First-principles data

compound  space group  case  method  remark  result  experimental value
tetragonal Sc3B2N5  I-4m2  -  HSE06  -  calculated band gap 1.84 eV  -
L10 FePt  -  -  revTPSS  -  volume 13.5 Å³ per atom  volume 13.80 Å³/atom (diffraction)
rhombohedral Sc3AlSe3S3  R3  -  MS0  -  electron effective mass 0.92 electron masses  -
triclinic Sr2Te3  P-1  -  PET-MAD-S 1.6 (machine-learned potential)  -  volume 37.7 Å³ per atom  -
monoclinic C4H10F4PbS2  P21/c  -  LDA  doubtful: the result may have an error that comes from the set-up or the analysis  electron effective mass 5.11 electron masses  -
monoclinic C6F6  P21/c  -  r²SCAN+D4  -  volume 11.9 Å³ per atom  C6F6 (I41/a): volume 12.62 Å³/atom (125 K, diffraction)
monoclinic C8H18N2O4  C2/m  under 1 GPa  GW (G0W0 from r²SCAN)  -  calculated band gap 8.18 eV  -
hexagonal PbSiTeO6  P-6c2  -  MACE-MPA-0 (machine-learned potential)  -  volume 13.6 Å³ per atom  -
Mg2ZnHgSSe3  Pm  -  r2SCAN  -  hole mass (harmonic mean over directions) 0.340 m_e  -
monoclinic NiAl2S4  C2/m  -  HISS  -  magnetic moment 0.00 μB per atom  -
rhombohedral ScSiO  R-3m  -  MS1  -  hole mass (harmonic mean over directions) 0.851 m_e; median energy of the optical transitions 4.055 eV  -
C5H5Br5  P21/c  at 4 GPa  SCAN  -  calculated smallest direct gap 3.807 eV  -
L12 Cu3Ag  -  -  BLYP  -  formation energy 0.08 eV per atom  -
fluorite-type SiO2  Fm-3m  -  ωB97X  -  calculated band gap 8.99 eV  SiO2 (amorphous, fused silica): band gap 9.0 eV (298 K)
triclinic C4H5BrN2O  P-1  under 2 GPa  rVV10  without LO-TO splitting  highest zone-center phonon 3498 cm⁻¹  -
tetragonal WMo2SiN2  P4mm  -  WC  doubtful: it includes the strain energy of another functional's geometry  formation energy -0.22 eV per atom  -
tetragonal Hg2Mg3S4Se  I-4m2  -  MACE-MPA-0 (machine-learned potential)  -  volume 25.6 Å³ per atom  -
cubic SbSe2  Pa-3  -  LDA  doubtful: it includes the strain energy of another functional's geometry  formation energy -0.03 eV per atom  -
tetragonal Mo4CrMn3  P4/mmm  keeping the V4CrMn3 lattice  PBEsol  -  density of states within about 0.2 eV of the Fermi level 1.097 states/eV per atom  -
triclinic C10H8Br2Cl2Bi2Pt  P-1  -  r²SCAN+D3(BJ)  -  volume 14.9 Å³ per atom  -
cubic As  Pm-3m  -  r²SCAN+D3(BJ)  doubtful  density of states within about 0.4 eV of the Fermi level 0.247 states/eV per atom  -
monoclinic Ge3As2Sb  C2/m  (001) plane strained biaxially by +1.5%  PBEsol+D3  doubtful: it relaxed to a cell whose proportions differ from the given one's by over 8%  calculated band gap 0.00 eV  -
SnGe3O8  C2/m  -  PET-OMAD-S+D3(BJ) (machine-learned potential)  -  volume 9.9 Å³ per atom  -
tetragonal Mn2Al  I4/mmm  (110) plane strained biaxially by +1%  optPBE-vdW  -  volume 11.8 Å³ per atom  -